- C40 CrSi2 (P6222): r2SCAN+rVV10 calculated density 5.19 g/cc, energy relative to competing phases 21 meV per atom, cohesive energy per atom 4.73 eV atom⁻¹; vs expt.: density = 4.93 g/cm³ (298 K, experimental, not X-ray)
- delta′-Ti2N (I41/amd): r²SCAN E$_f$ -1.45 eV atom⁻¹; vs expt.: Ti2N (P42/mnm): formation enthalpy = -397.4 kJ/mol, or -1.373 eV/atom (handbook value quoted as experimental)
- Er2Al (Pnma), (112) surface: r²SCAN γ$_{surf}$ 1.33 J m-2
- Bi$_6$YLa$_{17}$O$_{36}$ (P1): r2SCANh V/N 17.9 Å³/atom
- AlMn$_8$Zr$_2$Hf(100) (Cm), slab: large: RPBE (remark: relaxed again to a volume 9% smaller than its try's) E$_{ad}$ of C using RPBE 0.67 eV, E$_{ad}$ of O using RPBE -2.63 eV, RPBE adsorption energy difference E$_{ads}$(C) − E$_{ads}$(O) 3.30 eV
- Sc3Ga (P63/mmc): r²SCAN shear modulus μ 42 GPa, elastic modulus 105 GPa
- K2CuVTe4 (Fddd): r²SCAN V/N 33.8 Å³/atom
- ZrMgN$_2$ (P3m1): HSE calculated E$_g$ 3.30 eV
- Sr4As3 (Pbam): r2SCAN+rVV10 total magnetic moment per atom 0.00 μB per atom
- SnIrMg (F-43m): r²SCAN V/N 20.2 Å³/atom
- Sb$_4$CO$_{16}$P$_3$(111) (Cm): r2SCAN+rVV10 (remark: perhaps lowered by a distortion) γ$_{surf}$ 0.36 J m-2
- HgPd$_5$P (P4/mmm): r²SCAN B$_0$ 164 GPa
- BiYO$_3$ (R3c): r²SCAN calculated density 7.23 g/cc, energy relative to competing phases 65 meV per atom, cohesive energy per atom 5.52 eV atom⁻¹
- Tm2S3 (Pnma): HSE06+D3 calculated density 7.34 g/cc, energy relative to competing phases -52 meV per atom; vs expt.: density = 6.83 g/cm³ (III, Sb2S3 type, single crystal, directly measured density)
- ordered Mg$_{0.125}$Zn$_{0.875}$O (P3m1), point defect Cu$_{\mathrm{Zn}}$: the study of a defect (r2SCAN, against HSE06's band edges) ΔH$_f$ of the defect at E$_F$ = E$_{VBM}$ + E$_g$/2 in its most favorable growth limit 0.86 eV
- Al$_{24}$GaIn$_7$P$_{32}$ (P-43m): r2SCANh V/N 21.5 Å³/atom
- IrHf$_2$N$_2$ (I4/mmm): GGA-PBEsol shear modulus μ 151 GPa, elastic modulus 386 GPa
- Ti$_{15}$ScN$_8$ (Imm2): r²SCAN V/N 12.4 Å³/atom
- PbNi2F9 (P321): r²SCAN total magnetic moment per atom 0.00 μB per atom
- LiReO3 (R3c): r2SCAN+rVV10 maximum atomic magnetic moment μ$_{max}$ 0.58 μB, magnetisation μ$_{0M}$ 0.00 T, absolute value of the spin polarization at E$_F$ 0.00 %, energy of the lowest non-ferromagnetic order relative to the ferromagnetic state -39 meV per magnetic atom
- AlAuNi$_2$(110) (P4/mmm), without spin polarization: r²SCAN γ$_{surf}$ 1.88 J m-2
- Fe$_3$Mn$_2$(112) (C2/c): r²SCAN electron work function 4.17 eV
- Nb3Bi (Pm-3n): r²SCAN V/N 19.2 Å³/atom
- RuZr$_{15}$O$_{32}$ (P1): HSE calculated E$_g$ 2.76 eV
- FeNi$_4$S$_4$ (P4mm): r²SCAN total magnetic moment per atom 0.00 μB per atom
- Pd$_{13}$S$_2$ (P-1): r2SCAN+rVV10 calculated density 10.58 g/cc, energy relative to competing phases 50 meV per atom, cohesive energy per atom 4.37 eV atom⁻¹, electronic density of states at the Fermi level N(E$_F$) 0.57 per eV per atom
- CaNb2O6 (Fm-3m), (110) surface: band alignment in G0W0 (on r2SCAN's bands) (remark: about 1.3 eV less on a face of like energy; a learned potential puts a cut that couldn't be used 0.21 J/m² lower; the crystal distorts in a learned potential) quasiparticle ionisation energy (IE) from G_0W_0 8.07 eV, EA (G0W0, most stable surface) 5.07 eV
- PbAu$_2$P$_2$ (Cmcm): r²SCAN V/N 21.2 Å³/atom; vs expt.: volume = 20.64 Å³/atom (diffraction)
- Mg5SeS4 (R-3m): r2SCAN+rVV10 calculated density 3.04 g/cc, energy relative to competing phases 8 meV per atom, cohesive energy per atom 4.05 eV atom⁻¹
- alpha-AgSbS$_2$ (C2/c): r²SCAN optical dielectric constant calculated with r2SCAN 9.25
- V$_6$O$_{11}$(001) (P-1): r2SCAN+rVV10 electron work function 4.76 eV
- ZnMg$_3$Li (Cmcm): r²SCAN V/N 18.7 Å³/atom